ordered InTa<sub>0.5</sub>Nb<sub>0.5</sub>O<sub>4</sub> in P2, monoclinic, +1.5% biaxial strain in the (010) plane | r2SCAN+D3(BJ) | energy relative to the unstrained structure 5.083 meV per atom | average in-plane normal stress (+ tensile, − compressive) 4.505 GPa
KCa4Sb3 in P4/mmm | MACE-MPA-0 (machine-learned potential) | C<sub>11</sub> 36.51 GPa | C<sub>12</sub> 12.07 GPa | C<sub>13</sub> 8.29 GPa | C<sub>33</sub> 31.86 GPa | C<sub>44</sub> -9.03 GPa
ordered Mg<sub>0.25</sub>Cd<sub>0.75</sub>S in P-43m, cubic | GGA-PBEsol | isotropic Poisson ratio (VRH) 0.369 | polycrystalline P-wave velocity 4.462 km/s | isotropic aggregate V<sub>S</sub> 2.036 km/s | Debye characteristic temperature from elastic data 236.0 K
ScHfAl in P4/nmm | LDA (remark: doubtful: it includes the strain energy of another functional's geometry) | ΔE<sub>f</sub> -0.18 eV/atom
In<sub>2</sub>SrO<sub>4</sub> in Cmcm, orthorhombic | r²SCAN | highest Γ-point phonon frequency of the simulation cell 626.2 cm⁻¹
W<sub>2</sub>YNaO<sub>8</sub> in I-4, tetragonal | r²SCAN | average volume per atom 12.6 Å³/atom
HfMo3S6Te2 in P3m1 | HSE06+D3(BJ) | theoretical E<sub>gap</sub> 0.00 eV
InAlCdO<sub>4</sub> in Imma, orthorhombic | LDA (remark: doubtful) | reciprocal of the direction-averaged inverse hole effective mass 1.419 m0
MgCd<sub>2</sub>STe<sub>2</sub> in P3m1, trigonal | PET-OMat-S (machine-learned potential) | bulk modulus K 39 GPa
PNO<sub>2</sub>Br<sub>6</sub> in C2/m, monoclinic | optB88-vdW | average volume per atom 23.2 Å³/atom
ZnGeO3 in P-1 | r2SCAN+D3(BJ) | static relative permittivity 6.9
In<sub>2</sub>AuPd in P4/mmm, tetragonal, at 10 GPa | HSE | density of electronic states g(E) within roughly 0.2 eV on either side of the Fermi level 0.217 states/eV per atom | avg. Fermi velocity v<sub>F</sub> 11.92 10⁵ m/s
In<sub>6</sub>AsSb<sub>5</sub> in Pmm2, orthorhombic, on the lattice of Ga6AsSb5 | rev-vdW-DF2 | theoretical E<sub>gap</sub> 0.27 eV
RuAgYbSi<sub>2</sub> in F222, orthorhombic | r²SCAN | mean Ru–neighbor distance (4 nearest neighbors) 2.461 Å | mean Ag–neighbor distance (4 nearest neighbors) 2.461 Å
Zn3InO4 in I-42m | GGA-PBEsol | ΔE<sub>f</sub> -1.35 eV/atom
AgZnPt<sub>2</sub>La in F222, orthorhombic | r²SCAN | density of electronic states g(E) within roughly 0.4 eV on either side of the Fermi level 0.405 states/eV per atom | highest Γ-point phonon frequency of the simulation cell 180.2 cm⁻¹ | ΔE<sub>mix</sub> vs. I4/mmm LaPt<sub>2</sub>Zn<sub>2</sub> and I4/mmm LaPt<sub>2</sub>Ag<sub>2</sub> 33.16 meV per atom
Mo<sub>2</sub>HfSiC<sub>4</sub> in P3m1, trigonal | GGA-PBEsol | density of electronic states g(E) within roughly 0.2 eV on either side of the Fermi level 0.375 states/eV per atom | G<sub>Hill</sub> 75.63 GPa | Hill-averaged Young's modulus 202.3 GPa | C<sub>11</sub> 354.6 GPa | C<sub>12</sub> 221.3 GPa | C<sub>13</sub> 108.0 GPa
Sc<sub>2</sub>S in P-3m1, trigonal, +3.6% uniaxial strain along [1-100] | TM | density of electronic states g(E) within roughly 0.2 eV on either side of the Fermi level 1.015 states/eV per atom | avg. Fermi velocity v<sub>F</sub> 2.267 10⁵ m/s
InCu<sub>2</sub>Ag<sub>3</sub> in P-6m2, hexagonal | PET-OMat-S (machine-learned potential) | G<sub>Hill</sub> 27.17 GPa | Hill-averaged Young's modulus 73.71 GPa | C<sub>11</sub> 113.7 GPa | C<sub>12</sub> 72.65 GPa | C<sub>13</sub> 64.68 GPa | C<sub>33</sub> 139.5 GPa
SnAl<sub>2</sub>Se in I-42d, tetragonal | PET-MAD-S 1.6 (machine-learned potential) | average volume per atom 26.7 Å³/atom
CaO<sub>2</sub> in Cmcm, orthorhombic | WC | theoretical E<sub>gap</sub> 2.34 eV
CoPdO<sub>2</sub> delafossite, +1% uniaxial strain along [0001] | r²SCAN | intrinsic resistivity at 300 K 4.9 uOhm cm [measured: unstrained CoPdO2 (R-3m): resistivity = 3.05 μΩ cm (in the basal plane, 295 K, ion-beam-patterned bars)]
CuInW2O8 in C2/c | r²SCAN | ΔE<sub>f</sub> -2.00 eV/atom
InCsSe<sub>2</sub> in C2/c, monoclinic | r²SCAN | crystal density 4.376 g cm⁻³ | mean nearest-neighbor separation 2.900 Å | length of lattice vector a 8.297 Å | b-axis lattice constant 12.42 Å | unit cell dimension c 6.661 Å | lattice angle β of the conventional cell 116.3 degrees